When GdFe3(BO3)4 (space group R32) is calculated with PBE+U, the bulk modulus B0 is 158 GPa. We ran optB86b-vdW on sulvanite Cu₃NbSe₄ and found that its length of lattice vector a is 5.629 angstrom. Experimentally, it has a = 5.654 Å (powder). When RbCoF3 (space group Pm-3m) is calculated with r2SCAN+rVV10, the ΔEf is -2.65 eV atom⁻¹. When tetragonal BaCuSF (space group P4/nmm) is calculated with r2SCAN+D3, the V/N is 18.7 A^3/atom. We ran B3LYP on BaYb2CuO5 (space group Pnma) and found that its ΔEf is -2.71 eV atom⁻¹. When alpha-Mg₂SiO₄ (with r2SCAN cell and atomic positions) is calculated with r2SCAN0, the theoretical direct band gap is 7.91 eV. In experiments on Mg2SiO4 (Pnma), the band gap is 8.7 eV (forsterite, 300 K, normal-incidence specular reflectance). We ran optB86b-vdW on δ-NbN and found that its V/N is 10.7 A^3/atom. Experimentally, it has a volume of 10.47 Å³/atom (diffraction). When cubic Nb₃Ir (space group Pm3̄n) is calculated with HSEsol, the Debye temperature is 427 K. Experimentally, it has a Debye temperature of 377 K (calorimetric, specific heat). We ran DFT (PBEsol) on chalcopyrite CuAlS₂ and found that its length of lattice vector a is 5.254 angstrom and its length of lattice vector c is 10.462 angstrom. Experiment gives it a = 5.323 Å. We ran B3LYP on α-CaF₂ and found that its TO(Γ) frequency is 242 cm-1. In experiments on CaF2 (Fm-3m), the zone-centre TO phonon is 257 cm⁻¹ (fluorite). When orthorhombic BaLa₂In₂Se₇ (space group Pbam) is calculated with r2SCAN0, the theoretical direct band gap is 2.57 eV. When tetragonal TlInTe₂ is calculated with RPBE, the length of lattice vector a is 9.006 angstrom and the length of lattice vector c is 7.466 angstrom. Measurements on it find a = 8.494 Å. When Re2Al (space group I4/mmm) is calculated with revPBE+D3, the V/N is 13.9 A^3/atom. When orthorhombic GeS (space group Pnma) is calculated with r2SCAN+D3 (remark: D3 may have made this false), the total (electronic + ionic) dielectric constant is 16.4. Measurements on it find a static permittivity of 25.1 (along c). We ran r2SCAN with its own U and V on TlCr5Se8 (space group C2/m) (on the r2SCAN structure) and found that its Cr spin magnetic moment ms is 3.35 μ_B. We ran r2SCAN meta-GGA on α-Sb₂Te₃ and found that its V/N is 34.7 A^3/atom. In experiments on it, the volume is 31.97 Å³/atom (302 K, diffraction).